A thin (10$\bar{1}$1)-oriented layer of Sn$_4$Cu$_2$Ag (thickness t ≈ 7 Å (ordered-cell indices)) was studied in optB86b-vdW, where its work function equals 4.30 eV.
the ordered Ge$_{0.25}$Si$_{0.75}$(100) surface [Pmmn] (11.7 Å film with H-terminated surfaces) was studied in HSE06, where its ionization energy equals 4.93 eV.
Within HISS, Hf substituting for Zr in ZrS [P4/nmm] (1 in 16) is found to have a density of states within about 0.4 eV of the Fermi level of 0.457 states/eV per atom.
Within PBEsol, tetragonal NbKO$_3$ is found to have a volume of 12.8 Å³ per atom. When it is measured, the volume is 12.98 Å³/atom (diffraction).
Within r2SCAN, Zn substituting for Al in Heusler AlNi$_2$V (1/8 substitution) is found to have a density of states within about 0.4 eV of the Fermi level of 0.926 states/eV per atom.
Within r2SCAN+rVV10, GaRh$_4$Sc$_3$ [R$\bar{3}$m] is found to have a density of states within about 0.4 eV of the Fermi level of 0.299 states/eV per atom.
The (110) surface of LaPd2GeSb [P4/nmm] (6.7 Å film) was studied in HSE06, where its theoretical band gap equals 0.00 eV.
Within PBEsol, neutral interstitial C in Cr$_2$W$_2$CN$_3$ [P$\bar{6}$m2] (32 atoms per supercell, pure elements as reference) is found to have a formation energy of 3.42 eV.